Computed values

Q: What does r2SCAN+rVV10 give for a (100)-oriented surface of LiBiGeS₄ [P4/nnc]?
A: The surface energy per unit area is 0.24 J/m².

Task: estimate the Boltzmann equation in the hybrid HSE06 result for Co3Ga3O8 [R-3m] (temperature: 300).
Answer: average phonon linewidth-to-frequency ratio at 300 K from the Boltzmann transport equation with HSE06 1.12 % and relative weight of the Wigner coherence term in κ_lat at 300 K (BTE with the HSE06 hybrid functional) 1.45 %

Task: estimate the r²SCAN result for AlTi₃Si₃O₁₂N [R3].
Answer: dh 3.5 pC/N, lowest principal piezoelectric d coefficient (E ∥ polar axis) 0.2 pC/N, maximum shear-mode piezoelectric charge coefficient 2.7 pC/N and maximum thickness-shear mode (TSM) coupling k² 0.6 %

Task: estimate the r²SCAN result for Lu₂O₃ [Ia3̄].
Answer: elastic shear modulus 75 GPa and E 195 GPa
When it is measured, the shear modulus is 69.31 GPa (Mn2O3 type, polycrystal, 293 K, 96% dense, resonance) and the Young's modulus is 178 GPa (ceramic).

Task: estimate the r²SCAN result for CaV₄O₁₁ [C2/m].
Answer: atomic volume 14.2 Å^3/atom

Task: estimate the r2SCAN+U result for NiPd₄O₅ [Ama2].
Answer: largest local moment 1.58 Bohr magnetons, net magnetization 0.00 T and energy of the lowest non-ferromagnetic order relative to the ferromagnetic state -5.1 meV per magnetic atom

Task: estimate the r2SCAN+rVV10 result for As₂S₃ [Pmn2₁].
Answer: bulk modulus K 18 GPa
Experiment gives As2S3 (monoclinic alpha (orpiment), P21/c) a bulk modulus of 13.3 GPa (300 K, high-pressure powder XRD).

Q: What does r2SCAN with the gap of G₀W₀@r2SCAN, with independent particles give for Tl₂AgBrCl₂ [Cmmm] (gap: G0W0, wavelength: 193, period: 100, width: 30, height: 150)?
A: The Re(ñ) of the film at 193 nm is 2.47 and the film extinction coefficient at 193 nm is 1.36.

Task: estimate the r2SCAN+rVV10 result for Zn3Ge2Te5 [R3m].
Answer: net spin moment 0.00 μ_B/atom

Q: What does HSE give for Ga2Al3Sb3Te3 [P1]?
A: The calculated smallest direct gap is 1.47 eV.

Q: What does HSEsol give for CsLuSnS₄ [P1̄]?
A: The net spin moment is 0.00 μ_B/atom.

Q: What does a fit to the RPA's screening (on r2SCAN's bands) give for ZrTiNb₂O₆N₂ [P1̄]?
A: The screening parameter μ is 1.33 Å⁻¹.

Q: What does r2SCAN+rVV10 give for Na2PdP2 [Cmcm]?
A: The theoretical density is 3.42 g/cm³, the E_hull (compound itself excluded from the hull) is 65 meV atom⁻¹ and the cohesion energy is 3.28 eV per atom.

Task: estimate the Boltzmann equation in the hybrid HSE06 result for Ba₂CuO₃ [Immm].
Answer: relative weight of the Wigner coherence term in κ_lat at 300 K (BTE with the HSE06 hybrid functional) 4.46 % and average phonon linewidth-to-frequency ratio at 300 K from the Boltzmann transport equation with HSE06 3.28 %

Q: What does HSE give for RbSnGe₂As₃ [Pnma]?
A: The calculated bandgap is 1.45 eV.

Q: What does r2SCAN, of the electrons alone, at long wavelengths give for monoclinic WO₃ [P2₁/c]?
A: The birefringence is 0.318 and the real part of the refractive index is 2.308.
Experiment gives it a size of the birefringence of 0.42 (single crystal, 298 K, maximum birefringence, modified Chaulnes method) and a refractive index of 2.3.